Computed values

crystal, space group, case, theory, result, experimental value
ordered Sc₀.₅Ga₀.₅N, #129, -, B1WC, calculated band-gap energy 1.47 eV, -
SrCuF₄, #140, -, DFT-r2SCAN, formation energy from the elements -3.06 eV per atom, -
Mg2STe, I-42d, at 1 GPa, DFT-r2SCAN, average volume per atom 27.0 A^3/atom, -
CoCu, Amm2, -, DFT-r2SCAN, DOS near E_F (about ±0.2 eV) 0.660 states/eV per atom; spin polarization near E_F -53.43 %; maximum atom-resolved spin moment 1.942 μB, -
InSb, Cmcm, -, r²SCAN-L, average volume per atom 29.0 A^3/atom, InSb (F-43m): volume 33.85 Å³/atom (diffraction)
KTlSi, P-6m2, -, PET-MAD-S 1.6 (machine-learned potential), formation energy from the elements 0.04 eV per atom, -
Ba2MgH6, P-3m1, -, DFT-r2SCAN, average volume per atom 14.1 A^3/atom, -
Ce2TiAlO6, R-3, -, DFT-HSE06, total magnetic moment per atom 0.30 μB per atom, -
Ti₃Ta₃Si₄, #38, -, DFT-PBEsol, formation energy from the elements -0.79 eV per atom, -
InGa2AlP4, I-4, -, DFT-PBEsol, formation energy from the elements -0.39 eV per atom, -
InZr₂Ti, #123, -, OFR2, average volume per atom 20.9 A^3/atom, -
BaCuZnAl, #160, -, DFT-HSE06, formation energy from the elements -0.23 eV per atom, -